Computed values

According to LAK, Lu3TlC [Pm-3m] has a volume of 22.4 Å^3/atom.
According to HSE06+D3, TiAs2O6Cl2 [P-3] has a highest Gamma-point phonon wavenumber of the calculated cell of 986.7 cm⁻¹.
At the PBEsol level, Zr4AlGe [I422] shows a formation energy from the elements of -0.58 eV/atom.
At the PET-OMat-S (machine-learned potential) level, TiTaNi2Al4 [Pmm2] shows a formation energy from the elements of -0.31 eV/atom.
As measured, unstrained CuInS2 (chalcopyrite, I-42d) has a band gap of 1.5 eV. According to N12-SX, roquesite (CuInS2) (+1% (001) biaxial strain) has a theoretical E_gap of 1.32 eV.
At the r2SCAN level, Rb2TaNbS6 [Imm2] shows a K0 of 25 GPa.
According to PBEsol, Mo2RuCu [Cmmm] has a ρ(300 K) of 15.5 μΩ·cm.
In the lab, FeTe2 (Pnnm) at ambient pressure shows a band gap of 0.35 eV (electrical transport). At the HSE06 level, orthorhombic FeTe2 (pressure: 4.5 GPa) shows a theoretical E_gap of 1.10 eV.
At the PBEsol level, CaMnF6 [R-3] (-4.5% [0001] uniaxial strain, lateral dimensions fixed) shows a total magnetic moment per atom of 0.38 μB per atom.
At the r2SCAN level, Mn2PtGe [P4/mmm] (-2.4% uniaxial strain along [100]) shows a mean density of states in a window of roughly ±0.2 eV centred on EF of 0.504 states/eV per atom, an average Fermi velocity of 5.020 10⁵ m/s, an electron spin polarization in an energy window around EF of 13.33 %, a largest local spin magnetic moment μ_spin of 3.983 Bohr magnetons, a strain energy Es of 2.499 meV/atom and a uniaxial stress σ (positive in tension) of -2.346 GPa.
According to MACE-MPA-0 (machine-learned potential), ZnLaSn [P4/nmm] has a volume of 26.3 Å^3/atom.
At the r2SCAN level, Ta3In [P4/mmm] (+2.4% [001] uniaxial strain, lateral dimensions fixed) shows a ρph(300 K) in the ab plane of 24.13 μΩ·cm, a ρph(300 K) along c of 63.98 μΩ·cm, an EPC constant λ of 0.366 and a conduction-electron mean free path at 300 K of 5.899 nm.
At the vdW-DF3-opt1 level, TiSiO4 [Cmmm] (at 5 GPa) shows a theoretical E_gap of 1.10 eV.
In experiments on ScRh3 (Pm-3m), the formation enthalpy is -206.8 kJ/mol (powder, direct synthesis calorimetry). According to HSE06, ScRh3 [Pm-3m] has a formation energy from the elements of -0.78 eV/atom.
At the HSE06 level, ZrTi5Sn2 [I4/mmm] shows a theoretical E_gap of 0.00 eV.
According to r2SCAN, Zn3MoN4 [Pmn21] (-1% biaxial strain in the (001) plane) has a static dielectric constant ε0 of 13.6.
According to PBEsol, Ni3C [R-3c] (remark: without LO-TO splitting) has a highest-frequency Γ mode without LO–TO splitting of 705 cm⁻¹.
At the optB86b-vdW+U level, HgZn4S4Se [Imm2] shows a theoretical lowest direct band-gap energy E_dir of 1.194 eV.
When MoTe2 (P63/mmc) is measured, the highest zone-centre phonon is 290 cm⁻¹ (micro-Raman). At the rVV10 level, 2H-MoTe2 (remark: without LO-TO splitting) shows a highest-frequency Γ mode without LO–TO splitting of 272 cm⁻¹.
According to r2SCAN, Ca2ZnO3 [Cc] has a theoretical lowest direct band-gap energy E_dir of 3.189 eV.
According to WC, NiAuTe [F-43m] (at the lattice parameters of NiCuTe) has a theoretical E_gap of 0.00 eV.
According to r2SCAN, A15 Mo3Sn (+1.6% biaxial strain in (110), no Poisson relaxation) has an average nearest-neighbour interatomic distance of 2.643 Å, a shortest Sn nearest-neighbour distance of 2.858 Å and a distance from Sn to its farthest first-shell neighbor of 2.888 Å.
According to PBEsol, Zr2NiSb [Amm2] has a mean density of states in a window of roughly ±0.2 eV centred on EF of 1.008 states/eV per atom, an average Fermi velocity of 2.166 10⁵ m/s, a Hill shear modulus of 59.77 GPa, a Hill-averaged Young's modulus of 156.3 GPa, a Poisson's ratio (Voigt–Reuss–Hill average) of 0.307 and a longitudinal sound velocity vl (polycrystalline) of 5.238 km s⁻¹.
According to r2SCAN, SnHf4O9 [C2] (remark: doubtful: two programs disagree under PBEsol) has a directional harmonic mean hole mass ⟨1/mh*⟩⁻¹ of 2.353 m_0.